Calculated properties

crystal, symmetry, case, functional, remark, result, measured
V₂Sc₂AsP₃O₁₆, Cm, -, PET-OMat-S (machine-learned potential), -, aggregate shear-wave velocity VS 4.007 km/s; elastic-constant Debye temperature TD 578.2 K, -
Mn2CoNi, I-4m2, "(100) surface, 3.5 Å film", PET-OMat-S (machine-learned potential), -, surface formation energy 2.03 J m-2, -
InCuCoNb, F4̄3m, "(110) slab, 6.5 Å thick layer", SCAN+rVV10, doubtful: it includes the strain energy of another functional's geometry, surface formation energy 2.03 J m-2, -
AlGaCu₄TiSc, P4/mmm, "Ge replacing Al (Ge_Al), 1-in-4 replacement", PET-MAD-S 1.6 (machine-learned potential), -, energy of substitution 0.65 eV, -
Ni₆HfSb, P4/mmm, "neutral vacant Sb site (Va_Sb), 32-atom cell, μi = μi(pure element)", HSE06 hybrid DFT, doubtful: it includes the strain energy of another functional's geometry, E_form 2.89 eV, -
rhombohedral LaAlO3, R-3c, "Ta substituting for Al, 1 in 8", HSE06 hybrid DFT, -, calculated largest Eg near the Fermi energy 4.186 eV; calculated HOMO-LUMO energy gap ΔEHL 0.811 eV; net spin magnetic moment per cell 2 Bohr magnetons, "undoped LaAlO3 (R-3c): band gap = 5.6 eV (single crystal, optical measurement)"
L1₁-ordered CuPt, -, "Pb replacing Pt (Pb_Pt), 1-in-16 replacement", MS0, -, electronic density of states near the Fermi level (within about 0.4 eV) 0.523 states/eV per atom, -
ReSrO₃, C2/m, "(100) slab, 12.3 Å thick layer", GGA-PBEsol, -, E_vac − E_CBM 2.64 eV, -
CdTlF₂Br, P4mm, "freestanding sheet, 3L", r2SCAN+rVV10, -, mean nearest-neighbour distance 2.379 Å; thickness between the outermost atoms 19.80 Å; average layer-to-layer distance 7.314 Å, -
Al₁₀Nb₃Ti₃, Cmmm, "neutral vacant Al site (Va_Al) (next to 6 Al, 2 Nb and 4 Ti), 32-atom cell, μi = μi(pure element)", DFT-LDA, doubtful: it includes the strain energy of another functional's geometry, E_form 2.64 eV, -
CuRhMg₄, I422, "(100) slab, 9.5 Å thick layer", WC, doubtful: it includes the strain energy of another functional's geometry, surface formation energy 1.50 J m-2, -
AuSb, Pnma, "Bi replacing Sb (Bi_Sb), 1-in-16 replacement", GGA-PBEsol, -, a-axis lattice constant 8.216 Å; unit cell dimension b 3.822 Å; c lattice constant 5.593 Å; average nearest-neighbor distance at the 6-coordinate dopant site 2.945 Å; change in average atomic volume 0.525 %, -
MoVTe4, Cm, "sheet, 3 layers", HSE06+D3(BJ), -, electronic density of states near the Fermi level (within about 0.2 eV) 0.323 states/eV per atom, -
Si, -, "substitutional Pb dopant (Pb_Si), 1-in-54 replacement", r2SCAN meta-GGA, -, a-axis lattice constant 5.470 Å; average nearest-neighbor distance at the 4-coordinate dopant site 2.562 Å; change in average atomic volume 1.365 %, -
CuFrO₂, Cmcm, "(100) slab, 11.0 Å thick layer", HSE06 hybrid DFT, -, IP 4.70 eV, -
TiHf₂N, Immm, "(010) slab, 10.2 Å thick layer", r2SCAN+D3(BJ)-ATM, -, surface formation energy 2.22 J m-2, -